Calculated properties

Formula, Space group, Case, experimental value, Method, Remark, Result
Zn4Sn2SiGeN8, P1, -, -, DFT (PBE), -, mean electron effective mass 0.16 m_e
wurtzite ZnTe, P63mc, "(10-10) face, 11.3-Å-thick slab", "ZnTe (P63mc): band gap 2.3 eV (nanostructure, micro-photoluminescence of single nanowires at room temperature)", HSE06@PBE, -, calculated smallest direct gap 2.396 eV
InGa2Se3, -, nanosheet, -, DFT (PBEsol), -, lattice constant a 3.824 Å; lattice constant b 19.89 Å; height between the outermost atoms 5.184 Å
ordered W0.5Mo0.5O3, -, "Ta incorporated on the W sublattice in a sheet, 1/4 substitution", -, DFT (PBEsol), -, calculated gap between filled and empty levels 0.000 eV
cubic Heusler Mn3Ge, -, "(110) face, 8.0-Å-thick slab", -, DFT (PBEsol), -, net magnetic moment 0.91 μB/atom
LiPF6, R-3, "Ge incorporated on the P sublattice, 1 in every 4, with +3% equibiaxial strain parallel to (0001) in the ordered crystal's frame", -, DFT (LDA), doubtful: it includes the strain energy of another functional's geometry, substitution energy 4.58 eV
ordered In0.25Ga0.75Se, P3m1, "Zn incorporated on the Ga sublattice (site 3 of 3), 1/12 substitution", -, PET-OMat-S+D3(BJ) (machine-learned potential), -, substitution energy 0.54 eV
CuZn2InSe4, I-42m, "neutral Zn monovacancy, 32-atom supercell, referenced to the pure elements", -, r2SCAN+D3(BJ)-ATM+SOC, doubtful: it includes the strain energy of another functional's geometry, formation energy 2.59 eV
B6PN5, P31m, -, -, hybrid DFT (HSE06), -, calculated widest gap near the Fermi level 4.721 eV; calculated gap between filled and empty levels 4.721 eV
NaBr, R-3m, "neutral Br monovacancy, 32-atom supercell at +1.5% (111) epitaxial strain", "undoped NaBr (rock-salt, Fm-3m): band gap 7.5 eV (approximate)", PBE+D3(BJ), -, calculated widest gap near the Fermi level 3.474 eV; calculated gap between filled and empty levels 0.000 eV
Bi4Sb4S6Te5Se, Pm, -, -, PBE+D3, -, energy of mixing from Bi2Sb2S3Se3 and Bi2Sb2S3Te3 in the Cm structure 6.171 meV/atom
Cu3Al5, Pmm2, "Ga incorporated on the Al sublattice (site 3 of 4), 20% Ga doping", -, SCAN, -, density of states within about 0.4 eV of the Fermi level 0.308 states/eV per atom
Ba4In2S5Te2, P4/mbm, "(100) face, 4.2-Å-thick slab", -, DFT (PBE), -, ionization energy 4.56 eV
Zn4Sn4SbP7, P1, -, -, DFT (PBEsol), -, hole mass (harmonic mean over directions) 0.113 m_e; energy of mixing from ZnSnSb2 and ZnSnP2 in the I-42d structure 21.36 meV/atom
ScBiSSeTe, -, "neutral Se vacancy (next to 2 Bi and 1 Sc) in a sheet, 20-atom cell", -, DFT (LDA), -, calculated gap between filled and empty levels 0.117 eV
ordered GaSe0.5S0.5, P3m1, "neutral Se monovacancy (site 1 of 2), 32-atom supercell, referenced to the pure elements", -, PBE+D3, doubtful: it includes the strain energy of another functional's geometry, formation energy 2.62 eV
NaI, Fm-3m, -, volume 33.90 Å³/atom (diffraction), SevenNet-0 (machine-learned potential), -, volume 34.5 Å³/atom
Hf2ZrCN, R3m, "O substituting for N, 1 in 7", -, DFT (PBE), "doubtful: the average over energy may be far from the value at the Fermi level itself, and can even change the other way", density of states within about 0.4 eV of the Fermi level 0.528 states/eV per atom
ordered Cd0.25Zn0.75O, P3m1, -, "Cd0.25Zn0.75O (alloy, P63mc): band gap 2.46 eV (film, near-band-edge luminescence)", HSEsol, -, calculated band gap 1.59 eV
BiSbSeTe2, P2/m, "nanosheet, 2L", -, PBEsol+D3(BJ), -, electron affinity 4.53 eV
ZrNi4As2, P42/mnm, "Al incorporated on the Ni sublattice, 6.25% Al doping", -, DFT (r2SCAN), -, density of states within about 0.4 eV of the Fermi level 0.621 states/eV per atom
chalcopyrite AgGaS2, I-42d, "(110) surface, 14.0 Å film", -, PBE+D3(BJ), -, ionization energy 5.82 eV
L10 TiAl, -, "(110) face, 16.0-Å-thick slab", -, DFT (PBEsol), -, work function 4.10 eV
cristobalite-type BPO4, -, "Ge incorporated on the P sublattice, 1/5 substitution", -, optB88-vdW, doubtful: it includes the strain energy of another functional's geometry, substitution energy 4.71 eV